Task: estimate the HSE03 result for HfCuZn [P-6m2].
Answer: near-Fermi-level density of states (DOS, window half-width ≈ 0.2 eV) 0.601 states/eV per atom and ⟨vF⟩ 4.931 10⁵ m/s

Task: estimate the r2SCAN-L result for the Hf-Mn-Rh compound Hf2MnRh [P4/mmm, #123].
Answer: near-Fermi-level density of states (DOS, window half-width ≈ 0.2 eV) 0.253 states/eV per atom

Q: What does DFT-LDA give for the Zr-Ag-Al compound ZrAgAl [P-6m2, #187] (ε_[0001] = +0.75%, uniaxial)?
A: The near-Fermi-level density of states (DOS, window half-width ≈ 0.2 eV) is 0.695 states/eV per atom and the ⟨vF⟩ is 3.610 10⁵ m/s.

Task: estimate the DFT-LDA result for D019 Fe3Ga [P63/mmc, #194].
Answer: near-Fermi-level density of states (DOS, window half-width ≈ 0.2 eV) 1.104 states/eV per atom, spin polarisation in the vicinity of the Fermi level 13.14 % and largest atomic spin magnetic moment 1.744 μB
Experiment gives Fe3Ga (Fm-3m) an ordered moment of 2.5 μB (for Fe).

Q: What does DFT (PBEsol) give for the beryllium mercury lead arsenide BeHgPb2As4 [I-42m, #121] (constrained to the BeHgSn2As4 lattice)?
A: The near-Fermi-level density of states (DOS, window half-width ≈ 0.2 eV) is 0.108 states/eV per atom.

Task: estimate the r2SCAN+D3(BJ) result for Ag2Ga2STe3 [P3m1, #156].
Answer: near-Fermi-level density of states (DOS, window half-width ≈ 0.2 eV) 0.657 states/eV per atom

Task: estimate the PBEsol+D3(BJ) result for ordered Ba0.5Sr1.5Zn [P4mm, #99].
Answer: near-Fermi-level density of states (DOS, window half-width ≈ 0.2 eV) 0.796 states/eV per atom

Task: estimate the MS2 result for the tin carbide Sn7C [Pmm2, #25] (ε_[001] = -0.75%, uniaxial).
Answer: near-Fermi-level density of states (DOS, window half-width ≈ 0.2 eV) 0.180 states/eV per atom

Task: estimate the SCAN result for Sc2GeTe4 [R-3m, #166].
Answer: near-Fermi-level density of states (DOS, window half-width ≈ 0.2 eV) 0.792 states/eV per atom

Q: What does WC give for the Sc-Ru-In compound Sc2RuIn [P4/mmm, #123] (at 4.5 gigapascals)?
A: The near-Fermi-level density of states (DOS, window half-width ≈ 0.2 eV) is 0.355 states/eV per atom and the ⟨vF⟩ is 5.472 10⁵ m/s.

Q: What does r2SCAN meta-GGA give for ordered Ba2Zn0.5Cd0.5 [Cmmm, #65] ((001) biaxial strain, ε = -1.5%)?
A: The near-Fermi-level density of states (DOS, window half-width ≈ 0.2 eV) is 1.023 states/eV per atom, the E_strain is 2.039 meV per atom and the average of the two in-plane principal stresses (tension taken as positive) is -0.476 GPa.

Task: estimate the r2SCAN+SOC result for the Mn-Ir-Al compound MnIr2Al3 [P4/mmm, #123].
Answer: near-Fermi-level density of states (DOS, window half-width ≈ 0.2 eV) 0.311 states/eV per atom, largest atomic spin magnetic moment 2.507 μB and largest absolute orbital contribution to an atom's magnetic moment 0.044 μB